{"formula": "Ga2O3", "sg": "P2_1", "xc": "r2SCAN", "remark": "without LO-TO splitting", "maximum zone-center phonon frequency (no LO-TO splitting) [cm-1]": 776, "experimental value": "Ga2O3 (β, C2/m): highest zone-centre phonon = 772 cm⁻¹ (298 K, Ag(10), highest Raman-active mode)"}
{"formula": "Mg3Al2Si6O18", "sg": "Cccm", "xc": "r2SCAN", "remark": "without LO-TO splitting", "maximum zone-center phonon frequency (no LO-TO splitting) [cm-1]": 1187}
{"formula": "NbP3O10", "sg": "P2_1/c", "xc": "r2SCAN", "remark": "without LO-TO splitting", "maximum zone-center phonon frequency (no LO-TO splitting) [cm-1]": 1356}
{"formula": "Y2O2(O2)", "sg": "C2/m", "xc": "HSE06", "remark": "without LO-TO splitting", "maximum zone-center phonon frequency (no LO-TO splitting) [cm-1]": 982}
{"formula": "Pb2HgO2I2", "sg": "C2/m", "xc": "r2SCAN+rVV10", "remark": "without LO-TO splitting", "maximum zone-center phonon frequency (no LO-TO splitting) [cm-1]": 504}
{"formula": "defect chalcopyrite HgGa2Te4", "xc": "r2SCAN+rVV10", "remark": "without LO-TO splitting", "maximum zone-center phonon frequency (no LO-TO splitting) [cm-1]": 219}
{"formula": "Zr(CN2)2", "sg": "Pbcn", "xc": "r2SCAN+D4", "remark": "without LO-TO splitting", "maximum zone-center phonon frequency (no LO-TO splitting) [cm-1]": 2299}
{"formula": "Rb2PdTe2", "sg": "Immm", "xc": "r2SCAN+rVV10", "remark": "without LO-TO splitting", "maximum zone-center phonon frequency (no LO-TO splitting) [cm-1]": 196}
{"formula": "SmO(OH)", "sg": "P2_1", "xc": "r2SCAN", "remark": "without LO-TO splitting", "maximum zone-center phonon frequency (no LO-TO splitting) [cm-1]": 3800}
{"formula": "BAsO3", "sg": "Cc", "xc": "r2SCAN", "remark": "without LO-TO splitting", "maximum zone-center phonon frequency (no LO-TO splitting) [cm-1]": 1362}
{"formula": "apatite-type Sr5(AsO4)3Cl", "xc": "r2SCAN", "remark": "without LO-TO splitting", "maximum zone-center phonon frequency (no LO-TO splitting) [cm-1]": 881}
{"formula": "half-Heusler LiCdP", "xc": "r2SCAN", "remark": "without LO-TO splitting", "maximum zone-center phonon frequency (no LO-TO splitting) [cm-1]": 292}
{"formula": "Na3Ac3Se2S4", "sg": "P-3m1", "xc": "r2SCAN", "remark": "without LO-TO splitting", "maximum zone-center phonon frequency (no LO-TO splitting) [cm-1]": 255}
{"formula": "Na3PO4", "sg": "I-42m", "xc": "r2SCAN+rVV10", "remark": "without LO-TO splitting", "maximum zone-center phonon frequency (no LO-TO splitting) [cm-1]": 1006}
{"formula": "NaLa5Ti5O18", "sg": "R3", "xc": "r2SCAN", "remark": "without LO-TO splitting", "maximum zone-center phonon frequency (no LO-TO splitting) [cm-1]": 805}
{"formula": "PbS", "sg": "I41/amd", "xc": "r2SCAN+rVV10", "remark": "without LO-TO splitting", "maximum zone-center phonon frequency (no LO-TO splitting) [cm-1]": 272, "experimental value": "PbS (Fm-3m): highest zone-centre phonon = 65 cm⁻¹ (at 300 K)"}
{"formula": "BaLuBiS4", "sg": "Pnma", "xc": "PBEsol", "remark": "without LO-TO splitting", "maximum zone-center phonon frequency (no LO-TO splitting) [cm-1]": 313}
{"formula": "MoSe2", "sg": "R3m", "xc": "HSE06+D3", "remark": "without LO-TO splitting", "maximum zone-center phonon frequency (no LO-TO splitting) [cm-1]": 375, "experimental value": "MoSe2 (2H, P63/mmc): highest zone-centre phonon = 353 cm⁻¹ (few layers, film, 2 layers, 300 K, confocal Raman)"}
{"formula": "NbO2(OCN)", "sg": "Cm", "xc": "r2SCAN", "remark": "without LO-TO splitting", "maximum zone-center phonon frequency (no LO-TO splitting) [cm-1]": 2279}
{"formula": "Ga2I3", "sg": "R-3", "xc": "r2SCAN+rVV10", "remark": "without LO-TO splitting", "maximum zone-center phonon frequency (no LO-TO splitting) [cm-1]": 287}
{"formula": "HgSnF6", "sg": "R-3", "xc": "r2SCAN", "remark": "without LO-TO splitting", "maximum zone-center phonon frequency (no LO-TO splitting) [cm-1]": 589}
{"formula": "NaUTeO6", "sg": "C2/m", "xc": "r2SCAN", "remark": "without LO-TO splitting", "maximum zone-center phonon frequency (no LO-TO splitting) [cm-1]": 774}
{"formula": "Cs3NbF8", "sg": "I-42m", "xc": "r2SCAN", "remark": "without LO-TO splitting", "maximum zone-center phonon frequency (no LO-TO splitting) [cm-1]": 568}
{"formula": "Sc(SCN)S", "sg": "P2_1/m", "xc": "LDA", "remark": "without LO-TO splitting", "maximum zone-center phonon frequency (no LO-TO splitting) [cm-1]": 2008}
{"formula": "CoAlV2O8", "sg": "P2", "xc": "r2SCAN", "remark": "without LO-TO splitting", "maximum zone-center phonon frequency (no LO-TO splitting) [cm-1]": 809}
{"formula": "HfO(ClO2)2", "sg": "C222", "xc": "r2SCAN", "remark": "without LO-TO splitting", "maximum zone-center phonon frequency (no LO-TO splitting) [cm-1]": 860}
{"formula": "α-CuAlCl4", "xc": "r2SCAN", "remark": "without LO-TO splitting", "maximum zone-center phonon frequency (no LO-TO splitting) [cm-1]": 510}
{"formula": "LiBF4", "sg": "I-4", "xc": "r2SCAN+rVV10", "remark": "without LO-TO splitting", "maximum zone-center phonon frequency (no LO-TO splitting) [cm-1]": 1047}
{"formula": "GaGeSiP", "sg": "R3m", "xc": "r2SCAN", "remark": "without LO-TO splitting", "maximum zone-center phonon frequency (no LO-TO splitting) [cm-1]": 469}
{"formula": "NaSbTe2", "sg": "R-3m", "xc": "r2SCAN+rVV10", "remark": "without LO-TO splitting", "maximum zone-center phonon frequency (no LO-TO splitting) [cm-1]": 168}
{"formula": "scheelite-type BaMoO4", "sg": "I4_1/a", "xc": "r2SCAN", "remark": "without LO-TO splitting", "maximum zone-center phonon frequency (no LO-TO splitting) [cm-1]": 907, "experimental value": "highest zone-centre phonon = 892 cm⁻¹ (spontaneous Raman)"}
{"formula": "WSe2", "sg": "P-6m2", "xc": "r2SCAN+rVV10", "remark": "without LO-TO splitting", "maximum zone-center phonon frequency (no LO-TO splitting) [cm-1]": 309, "experimental value": "WSe2 (P63/mmc): highest zone-centre phonon = 310 cm⁻¹ (resonant Raman scattering)"}